Simulation summary

According to r2SCAN, Y3P2Te (space group P-3m1) has a volume of 24.9 Å3/atom. At the Boltzmann equation in r2SCAN level, Zn2TeSe (space group P-4m2) shows a fraction of the phonon thermal conductivity carried by interband tunneling at room temperature (r2SCAN BTE) of 0.43 %, a ratio of maximum to minimum directional lattice thermal conductivity at room temperature from the Boltzmann transport equation with the r2SCAN functional of 1.09, a lattice thermal conductivity along the least conductive direction at room temperature (BTE, r2SCAN) of 11.79 W m⁻¹ K⁻¹, an average relative linewidth ⟨Γ/ω⟩ at room temperature from the r2SCAN phonon Boltzmann equation of 1.05 % and an isotropic average of the lattice thermal conductivity at room temperature at the r2SCAN level of 12.5 W m⁻¹ K⁻¹. At the r2SCAN level, Pd5InP (space group P4/mmm) shows a logarithmic average phonon frequency ω_log in r2SCAN of 14.4 meV and a λ⟨ω²⟩ (r2SCAN) of 50 meV². At the r2SCAN level, ZrNiAl (space group P-62m) shows a ΔEf of -0.68 eV atom⁻¹. At the HSE06, with r2SCAN's spin-orbit correction level, PbSn3Se4 (space group Pm) shows a calculated photodiode Eg of 0.83 eV. At the r2SCAN with the coupling to phonons level, Sc4ZrN4 (space group I4/m) shows a γ (r2SCAN, with SOC correction if any) of 6.82 mJ/(mol K²). At the r2SCAN level, Nd2O3 (space group R-3c) shows a highest principal lattice thermal conductivity (LTC) at room temperature from an r2SCAN phonon BTE calculation of 9.27 W m⁻¹ K⁻¹. According to r2SCAN+rVV10, Sr10Sb4O3 (space group I4/mmm) has a volume of 27.9 Å3/atom. At the r2SCAN+rVV10 level, Bi8Se9 (space group R-3m) shows a magnetization M of 0.00 μB/atom. At the HSE06 level, α-SrSiO3 (space group C2/c) shows a maximum directional lattice thermal conductivity κ_lat at room temperature (BTE with HSE06 force constants) of 2.90 W m⁻¹ K⁻¹. At the Ziman's formula (on r2SCAN's electron-phonon coupling, with PBEsol's spin-orbit correction) level, BiIn3Te2 (space group I4/mmm) shows a relative increase in electron-phonon resistivity with temperature at room temperature in r²SCAN (spin-orbit correction included, if any) of 0.340 % per K. At the r2SCAN+rVV10 level, the Y2N (01-13) surface (space group P-3m1) shows a WF of 3.10 eV. At the r2SCAN level, Ca7Sn3N2 (space group Cmmm) shows a ΔEf of -0.95 eV atom⁻¹. According to r2SCAN+rVV10, La3NiGa10 (space group Pmmm) has a calculated band-gap energy of 0.00 eV. At the r2SCAN level, Lu4HfN4 (space group I4/m) shows an incompressibility of 164 GPa. According to r2SCAN+rVV10, SnSb2Te3 (space group P3m1) has a ΔEf of -0.16 eV atom⁻¹. At the r2SCAN level, ScCoSi (space group Pnma) shows a magnetization M of 0.00 μB/atom. At the r2SCAN level, Y2CoIn8 (space group P4/mmm) shows a theoretical density of 7.61 g/cm^3, a decomposition energy (negative if stable) of -1 meV/atom, an E_coh of 3.31 eV atom⁻¹ and a density of states at the Fermi level of 0.37 per eV per atom. At the phonons alone in r2SCAN, at 300 K level, NbCu2 (space group P6/mmm) shows an electronic mean free path ℓ at room temperature from r²SCAN, with any spin–orbit coupling correction included of 14.7 nm and a ρph(300 K) from r2SCAN with any SOC correction of 9.70 uOhm cm. According to r2SCAN+U, SnVO4 (space group I41md) (temperature: 300) (remark: without scattering by spins) has a maximum directional κL at room temperature from the r2SCAN+U phonon Boltzmann transport equation of 4.99 W m⁻¹ K⁻¹, a directionally averaged isotopically pure lattice thermal conductivity κ_lat at room temperature from the Boltzmann transport equation with r²SCAN+U of 4.84 W m⁻¹ K⁻¹, a κL along a at room temperature (BTE, r2SCAN+U) of 4.73 W m⁻¹ K⁻¹, a r2SCAN+U phonon thermal conductivity in the b direction at room temperature from the Boltzmann transport equation of 4.73 W m⁻¹ K⁻¹ and a r²SCAN+U Boltzmann transport lattice thermal conductivity κ_lat along [001] at room temperature of 4.99 W m⁻¹ K⁻¹. At the HSE06 level, MgGa2SnN4 (space group Pmn21) shows a calculated direct band gap of 2.60 eV, a theoretical density of 5.60 g/cm^3 and a decomposition energy (negative if stable) of 20 meV/atom. At the PBEsol+DMFT at 600 K with no U on the anions level, MgMnSiO4 (space group Pnma) shows a DMFT absorption onset (α = 5 μm⁻¹) in the insulating state of 5.4 eV, an absorption coefficient at a wavelength of 633 nm from dynamical mean-field theory of 0.0 per μm, a DMFT reflectance at 633 nm of 8 %, a paramagnetic-phase gap from DMFT optics of 2.9 eV and an α_sol (200 nm film, DMFT) of 0.3 %. At the r2SCAN level, Nb5W3 (space group P4/mmm) shows a ΔEf of -0.03 eV atom⁻¹. In the lab, RbPO3 (P21/c) shows a formation enthalpy of -1237 kJ/mol, or -2.565 eV/atom (298.15 K, National Bureau of Standards evaluation of decomposition pressures). At the r2SCAN+rVV10 level, RbPO3 (space group P2_1/c) shows a ΔEf of -2.49 eV atom⁻¹. According to Boltzmann equation in PET-MAD, on a structure that the potential relaxed and DFT didn't, In2AlBi3 (space group I-4m2) (temperature: 300) (remark: without scattering by electrons; metallic, and in good metals electrons carry most of the heat; the lattice part leaves out scattering by electrons, so may be too high) has a lattice thermal conductivity along the b axis at room temperature from the Boltzmann transport equation with a machine-learning potential of 10.05 W m⁻¹ K⁻¹ and a lattice thermal conductivity κL in the c direction at room temperature from the phonon BTE with a machine learning interatomic potential of 8.15 W m⁻¹ K⁻¹. According to perturbation theory (r2SCAN), CdAlSbTe (space group R3m) has an ε_inf specified in the AMSET settings of 9.0. According to Kwant, on bands from HSE06 with spin-orbit coupling, wurtzite BeO (space group P6_3mc) (remark: or more) has a zero-bias tunneling resistance of 5 log₁₀ of Ω cm². At the r2SCAN+rVV10 level, AgAlGeTe4 (space group I-4) shows an aa component of the lattice thermal conductivity tensor at room temperature (BTE with r2SCAN force constants) of 2.48 W m⁻¹ K⁻¹, a lattice contribution to the thermal conductivity along b at room temperature (Boltzmann transport, r2SCAN meta-GGA) of 2.48 W m⁻¹ K⁻¹, a phonon thermal conductivity along the c axis at room temperature from r2SCAN Boltzmann transport calculations of 2.50 W m⁻¹ K⁻¹, a phonon MFP at 50% of cumulative κL at room temperature from the Boltzmann transport equation with r2SCAN of 65.4 nm, a r2SCAN-BTE orientationally averaged lattice thermal conductivity at room temperature in the isotopically pure limit of 2.51 W m⁻¹ K⁻¹ and a four-phonon scattering fraction for heat-carrying modes at room temperature from the Boltzmann transport equation with r2SCAN of 13.0 %. According to r2SCAN, MgSe2O5 (space group Pbcn) (remark: without LO-TO splitting) has a highest phonon wavenumber at q = 0 (without LO–TO splitting) of 910 cm-1. According to DD-r2SCANH with spin-orbit coupling, Cu2In2Se3S (space group C2) has a DD-r²SCANH direct–fundamental gap difference Eg,dir − Eg of 0.00 eV. At the r2SCAN, from the optical spectrum level, Mn6AlSi (space group P4/mmm) shows a free-carrier plasma frequency ωp of 3.27 eV. At the AMSET without the carriers' screening of phonons (r2SCAN's bands fitted to HSE06's, with spin-orbit coupling) level, Mg2InPN4 (space group Pmn21) shows a μp at 900 K from AMSET of 1 cm² V⁻¹ s⁻¹, a maximum p-type power factor at 900 K from AMSET of 3.8 μW/(cm K²), an AMSET thermopower at 900 K for 10¹⁹ cm⁻³ hole doping of 558 uV/K, a peak p-type ZT at 900 K with an assumed lattice thermal conductivity of 0.30, a μh (AMSET, 900 K, second-best axis) of 1 cm² V⁻¹ s⁻¹ and a Fröhlich scattering rate for holes in the pristine material at 900 K of 474.6 per ps.